DFT results

rVV10 gives a phosphorus substitutional on sulfur (PS) (site 3 of 4) in SnWS4 [P-3m1] (substitution level 1/24) a substitution energy of 1.52 eV.
HSE06 predicts that Tl2LaRbBr6 [R3] has a calculated widest gap near the Fermi level of 4.849 eV and a calculated gap between filled and empty levels of 4.849 eV.
PBEsol+U gives an antimony substitutional on silicon (SbSi) in wurtz-kesterite ZnAg2SiS4 (substitution level 1/4) a net spin moment of the cell of 0.924 μB and a largest spin moment on one atom of 0.143 μB.
optB86b-vdW predicts that Fe3MnSi8 [P4/mmm] has a density of states within about 0.4 eV of the Fermi level of 0.467 states/eV per atom, a spin polarisation near the Fermi level of -6.05 % and a largest spin moment on one atom of 0.278 μB.
optB88-vdW gives delta′-dititanium nitride a density of states within about 0.4 eV of the Fermi level of 0.522 states/eV per atom.
LDA gives AlCo3 [I4/mmm] a net magnetic moment of 0.92 μB/atom.
PBEsol gives a germanium substitutional on silicon (GeSi) (5-fold site) in ZnAu4Sr2Si3 [C222] (substitution level 1/9) a density of states within about 0.4 eV of the Fermi level of 0.389 states/eV per atom.
HSE06 gives the (110) surface plane of thortveitite-type scandium pyrogermanate (film 5.1 angstroms in thickness) an ionization energy of 8.27 eV.
MACE-MPA-0 (machine-learned potential) predicts that a sulfur substitutional on oxygen (SO) (site 1 of 4) in Ta5Ba2O9 [P4/mmm] (substitution level 1/18) has a substitution energy of 5.19 eV.
PBEsol predicts that a (010) film of Hf2TiIrO8 (about 10 Å thick ({110} on the underlying tetragonal axes), with S for the outermost O) has a mean distance to the nearest neighbour of 1.988 Å, a height between the outermost atoms of 10.62 Å and a distance from a replaced site to the nearest atom of the rest of the film of 2.245 Å.
r2SCAN gives Ru3Co3Ge2Si [P-62m] a volume of 12.9 Å³/atom.
HSE06 gives the (010) surface of Sc2MnFeCGe2 [Cm] (7.3 Å film) a calculated band gap of 0.00 eV.
GAM gives Ti3Au5 [P4/mmm] a density of states within about 0.2 eV of the Fermi level of 0.832 states/eV per atom, a spin polarisation near the Fermi level of -4.48 % and a largest spin moment on one atom of 0.672 μB.
In experiments on SrSO4 (Pnma), the volume is 12.78 Å³/atom (diffraction). MACE-MPA-0 (machine-learned potential) gives celestite (strontium sulfate) a volume of 13.5 Å³/atom.
r2SCAN predicts that the (010) surface plane of ordered Zr0.6Ti0.4N [Immm] (film 4.4 angstroms in thickness) (remark: doubtful) has a density of states within about 0.2 eV of the Fermi level of 0.462 states/eV per atom.
MACE-MPA-0+D3(BJ) (machine-learned potential) predicts that Mg2Zn3S4Se [Imm2] has a shear modulus (Hill average) of 22.73 GPa, a Young's modulus (Hill average) of 61.29 GPa, a Poisson's ratio (Hill average) of 0.348, a longitudinal speed of sound in a polycrystal of 5.262 km/s, a transverse speed of sound in a polycrystal of 2.540 km/s and an elastic Debye temperature of 306.6 K.
Measurements on bulk GaS (phase not stated) find a smallest direct gap of 3.05 eV (single crystal, 77 K). HSE06 predicts that the (001) surface plane of gallium(II) sulfide (GaS) [Pnnm] (film 10.9 angstroms in thickness) has a calculated smallest direct gap of 2.311 eV.
rVV10 gives a 2D sheet of Pt3SnS8 [P2/m] (2L) an ionization energy of 6.08 eV.
HISS gives the (100) surface plane of PtFr2H2 [I4/mmm] (film 4.4 angstroms in thickness) a calculated smallest direct gap of 2.453 eV.
sX-LDA predicts that the (010) surface plane of HfAg2BaSe4 [I222] (film 11.4 angstroms in thickness) has a calculated smallest direct gap of 2.043 eV.
r2SCAN gives the (110) surface plane of CdCu2SiS2Se2 [Fmm2] (film 5.5 angstroms in thickness) an electron affinity of 4.61 eV.
r2SCAN gives a neutral missing silicon atom (VSi) (8-fold site) in Nb5Si4 [P63/mcm] (supercell size: 36 atoms, chemical potential limit: Nb-rich) a formation energy of -1.46 eV.
HSE06 gives Mg2SnGeN4 [Pc] a mean distance from Ge to its 4 nearest neighbours of 1.864 Å and a mean distance from Sn to its 4 nearest neighbours of 2.055 Å.
vdW-DF-cx gives a neutral missing rhodium atom (VRh) in PtRhCa6 [P-31c] (relative to the pure elements, supercell of 32 atoms) (remark: doubtful: it includes the strain energy of another functional's geometry) a formation energy of 0.96 eV.
PBEsol gives AuAgY3La [I4/mmm] a volume of 26.0 Å³/atom.
TM gives ordered W2O3I2.5Br1.5 [P1] (remark: doubtful: it includes the strain energy of another functional's geometry) an energy of mixing from W2O3I4 and W2O3Br4 in the C2/m structure of -4.478 meV/atom.
LDA predicts that the (100) surface plane of Au2InSb [Pmmn] (film 6.5 angstroms in thickness) has a work function of 4.70 eV.
r2SCAN predicts that the (100) surface plane of Rh2YB2C [I4/mmm] (film 7.5 angstroms in thickness) has a density of states within about 0.2 eV of the Fermi level of 0.296 states/eV per atom.
r2SCAN predicts that a neutral Bi-on-P antisite in Ti2PBi [P63/mmc] (32-atom cell) has a mean outward shift of the defect site's first shell of neighbours of 0.259 Å and a largest shift of a host atom of 0.260 Å.
In the lab, KIO2F2 (Pca21) shows a formation enthalpy of -876.6 kJ/mol (single crystal, 298 K). HSE06 predicts that potassium difluoroiodate (KIO2F2) [Pca21] has a formation energy of -1.45 eV/atom.
HSE06 predicts that the (11-20) surface of KMg2Cd2As3 [R-3m] (11.0 Å film) has a mean distance to the nearest neighbour of 2.713 Å, a distance between the film's outermost nuclei of 9.626 Å and a shortest distance between two atoms of 2.537 Å.
r2SCAN+D3(BJ)-ATM predicts that the (001) surface plane of SnPd5Mg6 [Immm] (film 13.3 angstroms in thickness) (remark: doubtful) has a density of states within about 0.2 eV of the Fermi level of 0.342 states/eV per atom.